GGA-PBEsol gives SrCu2GeS4 (space group P3221) an absorption edge at α = 10 μm⁻¹ of 1.952 eV, an optical reflectivity at a wavelength of 589 nm of 33.88 %, a n(589 nm) of 3.575, a n(193 nm) of 2.333 and an imaginary refractive index (193 nm) of 1.631. GGA-PBEsol predicts that CaSnTeO6 (space group P312) has a lowest zone-center optical phonon frequency (negative if imaginary) of 123.2 cm⁻¹, an orientationally averaged electronic relative permittivity ε_r,∞ of 3.616, a directionally averaged long-wavelength refractive index of 1.902 and a birefringence Δn (n_e − n_o) of -0.185. LAK predicts that AlB4N5 (space group I-4m2) (-1% (100) biaxial strain) has a directionally averaged hole effective mass (harmonic mean) of 0.961 m₀, a strain-induced change in total energy of 4.120 meV per atom and an avg. in-plane stress (+ = tension) of -9.202 GPa. GGA-PBEsol gives Zr3Pt2Si4 (space group C2/m) (-0.75% (010) biaxial strain) a calculated bandgap energy of 0.0 eV. LDA predicts that InGaAl4Se6 (space group Cm) (under +3.38% shear between [010] and [001]) has a calculated bandgap energy of 1.4 eV. PET-OMat-S (machine-learned potential) predicts that ordered Ta0.5Nb0.5As (space group Imm2) (+2.4% (001) biaxial strain) has an average volume per atom of 18 Å³ per atom. PET-MAD-S 1.6 (machine-learned potential) predicts that Cu2ZnSnS4 (copper zinc tin sulphide) (space group Ama2) has an average volume per atom of 20 Å³ per atom. As measured, Cu2ZnSnS4 (I-4) has a volume of 20.02 Å³/atom (293 K, diffraction). PET-OMAD-S (machine-learned potential) gives CdPb4S4Se (space group R3m) an incompressibility of 56 GPa. r²SCAN predicts that rock salt rubidium chloride has a Hill-averaged Poisson ratio of 0.288, a polycrystalline P-wave velocity of 3.181 km/s, a polycrystalline transverse sound velocity of 1.737 km/s and a θ_D from elastic constants of 174.3 K. In experiments on RbCl (Fm-3m), the Poisson's ratio is 0.29 (cubic, 293 K, polycrystal average from single-crystal data), the longitudinal speed of sound is 3.09 km/s (B1, polycrystal), the transverse speed of sound is 1.658 km/s (isotropic speed) and the Debye temperature is 168 K (298 K, from elastic constants, sound velocities). HISS gives Ni3Ir2PtCu9 (space group Cm) a near-Fermi-level density of states (DOS, window half-width ≈ 0.4 eV) of 0.250 states/eV per atom, a spin polarization ratio near the Fermi energy of -12.67 % and a maximum site-projected spin moment of 1.199 μB. r²SCAN predicts that Nb3W2Mo3 (space group Immm) ((001) plane strained biaxially by +2%, remaining dimensions unchanged) has a ⟨d_NN⟩ of 2.761 angstrom, a shortest Nb–neighbor distance in the first coordination shell of 2.802 angstrom and a maximum first-shell bond length around niobium of 3.266 angstrom. r2SCAN+rVV10 gives ScGe2BiTe5 (space group P3m1) (-3% (0001) biaxial strain) a cell length a of 4.104 angstrom, a length of lattice vector c of 17.62 angstrom, a density of 6.702 g cm⁻³, a ⟨d_NN⟩ of 2.910 angstrom, a shortest Bi–neighbor distance in the first coordination shell of 2.987 angstrom and a maximum first-shell bond length around bismuth of 3.321 angstrom. r²SCAN predicts that CoIrSi4 (space group P4/mmm) has a lowest zone-center optical phonon frequency (negative if imaginary) of 139.5 cm⁻¹. AM05 gives Mn5Fe (space group Cmmm) a near-Fermi-level density of states (DOS, window half-width ≈ 0.2 eV) of 1.257 states/eV per atom, a spin polarization ratio near the Fermi energy of -45.17 % and a maximum site-projected spin moment of 3.460 μB. HSE predicts that Ti6Al2O (space group Fm-3m) (at the lattice parameters of Ti6In2O) has a calculated smallest direct gap of 0.485 eV. r2SCAN0 predicts that La6WO12 (space group R-3) has a calculated smallest direct gap of 5.689 eV. r2SCAN+D3(BJ)-ATM gives C16F8I2 (space group P21/c) (at 4 GPa) a calculated smallest direct gap of 2.107 eV. HSE06+D3(BJ) gives Ta2WMoSe8 (space group P-6m2) a calculated bandgap energy of 0.0 eV. HSE predicts that Hg2Cd6S7Se (space group P3m1) has a calculated smallest direct gap of 1.290 eV and a median energy of optical transitions of 6.175 eV. r²SCAN gives In4Ge3 (space group R-3m) a density of 6.562 g cm⁻³, a ⟨d_NN⟩ of 2.785 angstrom, a cell length a of 4.045 angstrom, a length of lattice vector c of 36.29 angstrom and an average of the 6 shortest interatomic distances from the Ge site of 2.786 angstrom. HISS predicts that Cr2TaNbC4 (space group P2/m) has a calculated bandgap energy of 0.0 eV. GGA-PBEsol gives Bi2Si3O9 (space group P63/m) an average electron effective mass of 0.83 m₀. HSE06+D3 predicts that C10H8As3O6Ta (space group C2) has a calculated smallest direct gap of 2.766 eV. rSCAN predicts that NaTlMnH6 (space group F-43m) (remark: not the ground state) has a magnetic moment per atom of 0.3 μB per atom. HSE predicts that Co5Cu (space group P-6m2) has a calculated bandgap energy of 0.0 eV. PET-MAD-S 1.6 (machine-learned potential) gives MgZn4S3Se2 (space group I-4m2) (at the lattice parameters of CdZn4S3Se2) an incompressibility of 60 GPa. LDA predicts that Hf5AgIn4 (space group P4/mmm) has a near-Fermi-level density of states (DOS, window half-width ≈ 0.2 eV) of 0.629 states/eV per atom. GGA-PBEsol predicts that Sr3Al2O6 (tristrontium aluminate) (space group I4/mmm) has a lowest zone-center optical phonon frequency (negative if imaginary) of 99.23 cm⁻¹. vdW-DF-cx predicts that Ba2Ag2S2Se (space group C2/m) has a directionally averaged hole effective mass (harmonic mean) of 0.722 m₀. GGA-PBEsol gives PdGa (space group Pm-3m) a near-Fermi-level density of states (DOS, window half-width ≈ 0.2 eV) of 0.329 states/eV per atom, an avg. Fermi velocity v_F of 8.905 10⁵ m/s, a G_H of 30.43 GPa, an E_Hill of 85.90 GPa, a C11 of 182.2 GPa and a C12 of 151.5 GPa. SevenNet-0 (machine-learned potential) gives a two-dimensional structure of GeSeTe (isotropic in-plane strain of -1%) (remark: without LO-TO splitting) a highest Γ-point phonon frequency of 221 cm⁻¹. r²SCAN predicts that AuAgF6 (space group P3) has an enthalpy of formation of -1.1 eV per atom.